How well do first-principles methods describe KSn (I41/acd)?

Volume: calculated: r2SCAN 38.34 Å³/atom | measured: 37.93 Å³/atom (295 K, diffraction); 37.84 Å³/atom (diffraction)